Task: estimate the AFQMC on the volume (with the RPA's size correction) result for sodium magnesium fluoride (Na2Mg3F8) (C2/m).
Answer: B_0 (AFQMC) 57 GPa, volume from auxiliary-field quantum Monte Carlo 12.52 Å^3/atom and relative change in cell volume on going from DFT to auxiliary-field QMC 1.0 %

Q: What does AFQMC on the volume (with the RPA's size correction) give for MgAlBO4 (Pnma)?
A: The B_0 (AFQMC) is 179 GPa, the volume from auxiliary-field quantum Monte Carlo is 8.69 Å^3/atom and the relative change in cell volume on going from DFT to auxiliary-field QMC is 0.5 %.
In the lab, MgAlBO4 (Pnma) shows a volume of 8.66 Å³/atom (diffraction).

Task: estimate the AFQMC on the volume (with the RPA's size correction) result for silver aluminate (P63/mmc).
Answer: B_0 (AFQMC) 167 GPa, volume from auxiliary-field quantum Monte Carlo 11.12 Å^3/atom and relative change in cell volume on going from DFT to auxiliary-field QMC 1.0 %
Measurements on it find a volume of 11.09 Å³/atom (diffraction).

Task: estimate the AFQMC on the volume (with the RPA's size correction) result for ordered Ge0.75Si0.25O2 (C2/m).
Answer: B_0 (AFQMC) 255 GPa, volume from auxiliary-field quantum Monte Carlo 8.91 Å^3/atom and relative change in cell volume on going from DFT to auxiliary-field QMC 0.0 %

Task: estimate the AFQMC on the volume (with the RPA's size correction and r2SCAN's curve) result for β-molybdenum disilicide (P6222).
Answer: B_0 (AFQMC) 199 GPa and volume from auxiliary-field quantum Monte Carlo 13.51 Å^3/atom
As measured, MoSi2 (tetragonal, I4/mmm) has a bulk modulus of 193.5 GPa (about 96% dense, 6.041 g/cc). As measured, MoSi2 (I4/mmm) has a volume of 13.42 Å³/atom (diffraction).